{"compound": "GaAl2Sb3", "space_group": "Imm2", "method": "DFT (PBEsol)", "remark": "without LO-TO splitting", "ω_max(Γ) [cm⁻¹]": 313}
{"compound": "Al2As3Ga", "space_group": "P3m1", "method": "GFN1-xTB (tight binding)", "remark": "without LO-TO splitting", "ω_max(Γ) [cm⁻¹]": 349}
{"compound": "Ag4CoFe3Pt4", "space_group": "Pmm2", "method": "PET-OMat-S (machine-learned potential)", "remark": "without LO-TO splitting", "ω_max(Γ) [cm⁻¹]": 224}
{"compound": "anti-CdI2-type OTi2", "system": "biaxial ε∥ = -4.5%, (0001) plane", "method": "GFN1-xTB (tight binding)", "remark": "without LO-TO splitting", "ω_max(Γ) [cm⁻¹]": 354}
{"compound": "C2NbTa", "space_group": "P3m1", "method": "PET-OMAD-S (machine-learned potential)", "remark": "without LO-TO splitting", "ω_max(Γ) [cm⁻¹]": 686}
{"compound": "TaTe2", "system": "sheet", "method": "DFT (r2SCAN)", "remark": "without LO-TO splitting", "ω_max(Γ) [cm⁻¹]": 217}
{"compound": "GaN2Sc", "space_group": "R-3m", "method": "DFT (LDA)", "remark": "without LO-TO splitting", "ω_max(Γ) [cm⁻¹]": 656}
{"compound": "hcp Li", "space_group": "P63/mmc", "system": "+2% uniaxial strain along [11-20]", "method": "DFT (PBE)", "remark": "without LO-TO splitting", "ω_max(Γ) [cm⁻¹]": 303}
{"compound": "Ga2PSb", "space_group": "P-4m2", "method": "DFT (PBEsol)", "remark": "without LO-TO splitting", "ω_max(Γ) [cm⁻¹]": 321}
{"compound": "S4SnTa", "system": "2D form", "method": "DFT (PBEsol)", "remark": "without LO-TO splitting", "ω_max(Γ) [cm⁻¹]": 340}
{"compound": "InS", "space_group": "I4/mcm", "method": "MACE-MPA-0 (machine-learned potential)", "remark": "without LO-TO splitting", "ω_max(Γ) [cm⁻¹]": 322, "measured": "InS (Pnnm): highest zone-centre phonon 317.6 cm⁻¹ (single crystal, 300 K, Raman scattering)"}
{"compound": "hexagonal-diamond Ge", "system": "+1% [11-20] uniaxial strain", "method": "DFT (LDA)", "remark": "without LO-TO splitting", "ω_max(Γ) [cm⁻¹]": 296, "measured": "unstrained Ge (4-layer polytype, P63/mmc): highest zone-centre phonon 299 cm⁻¹ (powder, Raman)"}